Calculated properties

HSE06 hybrid DFT predicts that Ti5O7N2 (C2/m) has a magnetization M of 0.0 μ_B/atom.

r2SCAN meta-GGA predicts that Ti3Hg2C2 (R-3m) has a G-modulus of 62 GPa and a modulus of elasticity of 161 GPa.

r2SCAN meta-GGA gives SrHf2Ta2N5 (R-3m) a magnetization M of 0.0 μ_B/atom.

r2SCAN meta-GGA gives Mg10Zn10W6ON24Te (P3) a magnetization M of 0.0 μ_B/atom.

r2SCAN meta-GGA gives W10Ge10Si9 (C2/m) an incompressibility of 195 GPa.

r2SCAN meta-GGA predicts that the (100) surface plane of Y4RhSe3 (I4/mmm) has a work function Φ of 3.1 eV.

r2SCAN+U predicts that Ca5Mn2O8 (Immm) has a ΔHf of -2.8 eV atom⁻¹.

the study of adsorption in HSE06 (starting from r2SCAN's structures) predicts that the (102) surface plane of MgAl2SiP4 (I-42m) (slab: large) (remark: at this coverage) has a HSE06 adsorption energy of H of -0.13 eV.

DFT (PBEsol) predicts that Zr36WAl17C18 (P-6m2) has a volume per atom of 17 Å³ per atom.

derived from HSE06, and from the study of doping limits (r2SCAN+rVV10, against HSE06's band edges) predicts that Sr3P2H4 (R-3m) has an energy span from the hole-doping limit to the electron-doping limit of 0.52 eV.

r2SCAN meta-GGA gives the (001) surface plane of FeCo3Sb4 (C2/m) a work function Φ of 4.6 eV.

r2SCAN+rVV10 gives RbThIr3Ge3 (P4/nmm) a calculated density of 10.03 g/cc, a ΔE vs. competing phases of 67 meV/atom, an E_coh per atom of 5.87 eV atom⁻¹ and a total DOS at the Fermi energy of 0.35 per eV per atom.

HSE06 hybrid DFT predicts that high-temperature barium metasilicate has a calculated smallest valence-to-conduction band separation at the same k-point of 6.60 eV.

r2SCAN meta-GGA predicts that YAsP4 (P2_1/m) has a volume per atom of 21 Å³ per atom.

r2SCAN meta-GGA predicts that the (100) surface of SrLaAlGeO6 (P42/mmc) (remark: may be polar) has a surface energy per unit area of 1.7 J m⁻².

r2SCAN+rVV10 predicts that the (331) surface plane of Ba2PbTiO6 (Fm-3m) has a surface energy per unit area of 1.3 J m⁻².

r2SCANh gives Mg8Be8Sn16BiP31 (P1) a magnetization M of 0.0 μ_B/atom.

the study of a defect in HSE06 (with r2SCAN+rVV10's lattice and size correction) predicts that interstitial H in CaSnTe2 (R-3m) has a donor level below the CBM (HSE06) of 1.18 eV, a defect acceptor ionization energy EA − EV calculated with HSE06 of 0.35 eV, an ionisation energy of the defect's deepest level with respect to the nearer band edge (HSE06) of 0.35 eV and a HSE06 defect formation energy of interstitial hydrogen in the +1 charge state (Fermi level at the VBM, H2 gas reservoir) of 1.71 eV.

Measurements on TaC (Fm-3m) find a volume of 11.04 Å³/atom (diffraction). r2SCAN meta-GGA gives tantalum carbide (I4/m) (spin-restricted) a volume per atom of 14 Å³ per atom.

r2SCAN meta-GGA predicts that Cs6Cu12ScTi2Mo2ReTe8Se12S4 (C2) has a G-modulus of 12 GPa and a modulus of elasticity of 29 GPa.

r2SCAN+rVV10 predicts that Ag5InTe4 (P-42m) has a ΔHf of -0.1 eV atom⁻¹.

r2SCAN+rVV10 predicts that Zr6ZnSb (Fm-3m) has an average formation energy E_f for a vacancy set of 1.73 eV.

r2SCAN+rVV10 predicts that half-Heusler ScPtSb has a volume per atom of 21 Å³ per atom.

r2SCANh gives Ga2Ge2O7 (C2/m) a volume per atom of 11 Å³ per atom.